ordered Mg<sub>0.25</sub>Cd<sub>0.5</sub>Zn<sub>0.25</sub>Te in I-4
functional: rev-vdW-DF2
mass per unit volume: 5.13 g cm⁻³
E<sub>compound</sub> − E<sub>competing</sub> phases: 7 meV atom⁻¹

Mg2GeSe4 in Pnma
functional: r2SCAN+rVV10
compression modulus: 50 GPa

C4H4N2S2 in P21/c
functional: r2SCAN+rVV10
atomic volume: 12 A^3/atom
experiment: volume = 12.24 Å³/atom (100 K, diffraction)

Ge6 Ir4 Sr1 (100) surface in I-42m, slab: large
functional: r2SCAN
meta-GGA (r2SCAN) adsorption energy for *H: -0.72 eV
DFT-r2SCAN CO adsorption energy: -2.25 eV
r2SCAN adsorption energy of H relative to that of CO: 1.53 eV